DFT results

At the r²SCAN+SOC level, Y4Si5Ge3 (C2) shows a density of states N(E) averaged over approximately E_F ± 0.4 eV of 0.347 states/eV per atom.
At the SevenNet-l3i5+D3(BJ) (machine-learned potential) level, Hf4SnS9Se (P3m1) shows a ΔE_f of -1.44 eV per atom.
At the PBEsol level, CsMg2Cd2As3 (Pmmm) shows a cell volume per atom of 26.6 Å^3/atom.
At the TASK level, a 2D form of Ge2Bi2Te5 shows an E_vac − E_VBM of 4.97 eV.
According to r2SCAN, PbZnSeTe (P2/m) has a density ρ of 7.528 g/cm^3, a mean NN distance of 2.851 Å, an a-axis lattice constant of 7.191 Å, a lattice constant b of 4.206 Å, a c lattice constant of 7.357 Å and a conventional-cell β of 108.2 degrees.
At the r²SCAN+D3(BJ)+SOC level, Ba2Pt3AgSn4 (P-4m2) shows a cell volume per atom of 24.2 Å^3/atom.
According to HSE06+D3, C6H10Br2HgN2S4 (P-1) has a calculated band gap of 4.06 eV.
According to PBEsol, Cs2CrBr6 (Fm-3m) (+2% strain applied along the [110] axis) has a calculated band gap of 0.00 eV.
According to HSE06, SnGe2C3Si2 (P1) (+2.4% isotropic strain within the (001) plane) has a maximum first-shell Si–neighbour separation r_max of 1.995 Å and an out-of-plane strain normal to (001) of -1.866 %.
According to AM05, Pt2In (P63/mmc) (on the lattice of Ni2In) has a density of states N(E) averaged over approximately E_F ± 0.2 eV of 0.277 states/eV per atom.
According to MACE-MPA-0 (machine-learned potential), MnPt4Zn3 (Pmmm) has a ΔE_f of -0.54 eV per atom.
At the TM level, SrGeS3 (Pm-3m) shows a ΔE_f of -0.93 eV per atom.
At the PET-OMAD-S (machine-learned potential) level, Sc4AuAg2In (R-3m) shows a ΔE_f of -0.51 eV per atom.
According to r2SCAN, GdMnRuGe2 (I-4m2) (remark: doubtful: it includes the strain energy of another functional's geometry) has a ΔE_f of -0.66 eV per atom.
At the PBEsol level, Pt7Cu (Fm-3m) (-1% uniaxial strain along [111]) shows a calculated band gap of 0.00 eV.
According to MACE-MPA-0+D3(BJ) (machine-learned potential), Y3NbO7 (Pnma) has a compression modulus of 133 GPa.
At the PBEsol level, BaGe7P12 (R-3) shows a lowest optical phonon frequency at Γ (imaginary shown as negative) of 49.19 cm⁻¹.
According to revTPSS, NbCoNiAl (F-43m) (remark: doubtful: the cell isn't fully relaxed) has a magnetization M of 0.30 μB/atom.
According to HSE06, Y5ZrZn6 (Immm) has a calculated band gap of 0.00 eV.
At the PBEsol+U level, LaFeO3 (lanthanum ferrite) (R-3c) (AFM ↑↓↑↓) shows a magnetization M of 0.00 μB/atom. When LaFeO3 (orthorhombic perovskite, Pnma) is measured, the saturation moment per atom is 0.0088 μB (single crystal, in a saturating field, weak ferromagnetic moment of canted antiferromagnet, bulk).
At the r2SCAN level, Cd2Zn3Ga3 (R32) (+3% isotropic strain within the (0001) plane) shows an a-axis lattice constant of 7.445 Å, a c lattice constant of 8.927 Å, a density ρ of 7.327 g/cm^3, a mean NN distance of 2.679 Å, a shortest bond length from Ga to its first coordination sphere of 2.614 Å and a maximum first-shell Ga–neighbour separation r_max of 3.230 Å.
According to PET-OMat-S (machine-learned potential), Co6PdPt3Ni4 (P1) has a lowest optical phonon frequency at Γ (imaginary shown as negative) of 80.50 cm⁻¹.
At the AM05 level, Ni2Ge (dinickel germanide) (P4/nmm) shows a density of states N(E) averaged over approximately E_F ± 0.2 eV of 0.270 states/eV per atom.
At the SevenNet-l3i5 (machine-learned potential) level, AgInTe2 (P21) shows a Hill shear modulus of 10.38 GPa, an E_VRH of 28.30 GPa, a highest phonon frequency at q = 0 for the cell used in the calculation of 174.6 cm⁻¹, a configurational energy (Pna21 ordering taken as zero) of 25.20 meV per atom, a Poisson's ratio (Voigt–Reuss–Hill average) of 0.363 and a longitudinal sound velocity v_l (polycrystalline) of 2.926 km/s. When AgInTe2 (diamond-like, I-42d) is measured, the longitudinal speed of sound is 3.159 km/s (ceramic, ultrasonic resonance interference).